Computed values

PBEsol predicts that HgTe (P42/mnm) (remark: without LO-TO splitting) has an ω_max(Γ) of 139 cm⁻¹. Experiment gives HgTe (zinc blende, F-43m) a highest zone-centre phonon of 116 cm⁻¹ (film, 1.5 K, resonant Raman scattering).

HSE06 gives HfTa3P4 (Pm-3m) (remark: without LO-TO splitting) an ω_max(Γ) of 391 cm⁻¹.

M06-SX predicts that cubic Ta3NbCo4Si4 (P-43m, No. 215) (remark: doubtful) has a hole effective mass m_h* harmonically averaged over directions of 0.675 m0.

MACE-MPA-0 (machine-learned potential) predicts that monoclinic Sn5S2SeTe2 (C2/m, No. 12) has a volume of 29 Å3/atom.

HSE06 gives rhombohedral CrAlF6 (R-3, No. 148) a largest single-site spin moment (m_max) of 2.581 μ_B.

HSE06 gives orthorhombic FrAgS (Cmcm, No. 63) a calculated energy band gap of 2.7 eV.

r2SCAN predicts that PbSiP2 (I-42d) has a ρ of 5.441 g/cm3, an average nearest-neighbor distance of 2.428 Å, a unit-cell edge length a of 6.693 Å, a unit-cell parameter c of 8.099 Å and a ⟨d⟩ from the Pb site to its 4 NNs of 2.976 Å.

PET-MAD-S 1.6 (machine-learned potential) gives tetragonal Ti2Bi (I4/mmm, No. 139) a volume of 21 Å3/atom.

r2SCAN gives Mn2RhB2 (Cmmm) (remark: without LO-TO splitting) an ω_max(Γ) of 788 cm⁻¹.

r2SCAN+D4 predicts that hexagonal SrZnSi (P6_3/mmc, No. 194) has an E_form of -0.5 eV per atom.

r2SCAN+D3(BJ) gives skippenite (Bi2Se2Te) (R-3m) (+2.4% shear strain between [1-100] and [11-20]) a lowest optical phonon frequency at Γ (imaginary shown as negative) of 41.07 cm⁻¹.

r2SCAN+rVV10 predicts that trigonal ZrMn2O6 (P-31m, No. 162) (same cell size and shape as TiMn2O6) has a largest single-site spin moment (m_max) of 2.532 μ_B.